Computed values

With DFT-LDA, we obtain for rhombohedral CuAg₃Se₂ [R32] ((11-20) in-plane biaxial strain of -0.5%) a density of states N(E) averaged over approximately EF ± 0.2 eV of 0.048 states/eV per atom, an energy relative to the unstrained structure of 0.328 meV per atom and an average of the two in-plane principal stresses (tension taken as positive) of -0.548 GPa.

With DFT (PBEsol), we obtain for BSc3N4 [Imm2] a harmonic average of the effective mass of holes over crystal directions of 0.689 m_0.

With MACE-MPA-0 (machine-learned potential), we obtain for Ca2Ni6GaC [R-3m] an incompressibility of 107 GPa.

Calculations on rhombohedral YCaB₂S₆ [R-3] (P = 1 GPa) with r2SCAN meta-GGA yield a lattice parameter a of 6.143 Å, a lattice constant c of 20.52 Å, a calculated density of 2.547 g cm⁻³, an average nearest-neighbor distance of 1.997 Å, a shortest Ca nearest-neighbour distance of 2.813 Å and a longest Ca bond length in the first coordination shell of 2.813 Å.

Calculations on triclinic C₂₂H₁₂Te₄ [P-1] with HSE06+D3(BJ) yield a theoretical electronic band gap of 1.48 eV.

Calculations on tetragonal CoGe₂ [I4/mmm] with vdW-DF3-opt2 yield a density of states N(E) averaged over approximately EF ± 0.2 eV of 0.581 states/eV per atom, a mean Fermi speed of 4.951 10⁵ m/s and an energy per atom referenced to the I4/mcm structure of 323.1 meV per atom.

With DFT (PBEsol), we obtain for cubic SnInAg [F-43m] (lattice fixed to that of CuInSn) a C44 of 17.76 GPa, a VRH Poisson's ratio of 0.434, a vL (polycrystal) of 4.061 km s⁻¹, a transverse acoustic velocity vT in polycrystalline form of 1.388 km s⁻¹ and a ΘD (elastic) of 170.3 K.

With r2SCAN meta-GGA, we obtain for hexagonal Ni₇W [P-6m2] an atomic volume of 11.1 Å³ per atom.

Calculations on monoclinic Sc₄AsS₄ [C2/m] (+4.5% uniaxial strain parallel to [100]) with DFT (PBEsol) yield a theoretical electronic band gap of 0.00 eV.

Calculations on trigonal Bi₂HgAgSr₂ [P3m1] ((0001) in-plane biaxial strain of +0.75%) with HSE06 hybrid DFT yield a density of states N(E) averaged over approximately EF ± 0.4 eV of 0.186 states/eV per atom.

With DFT (PBEsol), we obtain for orthorhombic PdK₂S₂ [Cmc2₁] a calculated density of 3.396 g cm⁻³, an average nearest-neighbor distance of 2.675 Å, a lattice parameter a of 3.612 Å, a lattice constant b of 11.47 Å, a lattice constant c of 11.74 Å and an average distance from the K site to the atoms in its nearest-neighbour shell of 3.273 Å.

Calculations on orthorhombic ordered Mg₀.₅Zn₀.₅Se [Pmc2₁] with DFT (PBEsol) yield an atomic volume of 24.3 Å³ per atom.

Calculations on hexagonal Fe₆MnGe [P-6m2] with SevenNet-0 (machine-learned potential) yield a Hill-averaged shear modulus GH of 39.06 GPa, a Young's modulus E in the Hill approximation of 104.5 GPa, a C11 of 156.6 GPa, a C12 of 114.2 GPa, a C13 of 47.17 GPa and a C33 of 238.6 GPa.

With PET-OMat-S (machine-learned potential), we obtain for CsNpAgS3 [Cmcm] (+3.6% biaxial strain in the (001) plane) an atomic volume of 30.0 Å³ per atom. Experimentally, unstrained CsNpAgS3 (Cmcm) has a volume of 26.86 Å³/atom (100 K, diffraction).

Calculations on orthorhombic Bi₂Zr₃Sb [Cmcm] (-4.5% uniaxial strain parallel to [010]) with DFT-LDA yield a density of states N(E) averaged over approximately EF ± 0.4 eV of 0.678 states/eV per atom.

With DFT (PBEsol), we obtain for Nb6Cr2Sn [Imm2] a density of states N(E) averaged over approximately EF ± 0.2 eV of 1.025 states/eV per atom.

Calculations on monoclinic AlCsS₂ [C2/c] with PBE0-1/3 yield a theoretical electronic band gap of 5.80 eV.

Calculations on triclinic CrCuCl₃Br [P1] with DFT (PBEsol) (remark: not the ground state) yield a calculated density of 3.367 g cm⁻³, an average nearest-neighbor distance of 2.241 Å, a lattice parameter a of 5.046 Å, a lattice constant b of 5.740 Å, a lattice constant c of 6.153 Å and an avg. NN distance at the Cr site (4 neighbors) of 2.252 Å.

With SevenNet-l3i5 (machine-learned potential), we obtain for Mg4ZnSeTe4 [R3m] (remark: without LO-TO splitting) a maximum zone-center phonon frequency (no LO-TO splitting) of 275 cm-1.

Calculations on orthorhombic CdBa₂Sb₂ [Cmc2₁] with r2SCAN meta-GGA yield an E_form of -1.08 eV atom⁻¹.

Calculations on trigonal Ag₇Cu₂ [P-31m] (P = 12 GPa) with optB86b-vdW yield a density of states N(E) averaged over approximately EF ± 0.2 eV of 0.229 states/eV per atom.

Calculations on monoclinic CrAs₃Se₆S₂ [C2/m] with rev-vdW-DF2 yield a density of states N(E) averaged over approximately EF ± 0.4 eV of 0.446 states/eV per atom, a spin polarization near the Fermi level of 3.74 % and a maximum site-projected spin moment of 2.036 μB.

With MEAM (force field), we obtain for orthorhombic Ni₇Pt [Cmmm] an atomic volume of 11.4 Å³ per atom.

With vdW-DF3-opt1, we obtain for monoclinic ordered Zn₂Si₀.₅Ge₀.₅O₄ [C2/m] a theoretical electronic band gap of 1.63 eV.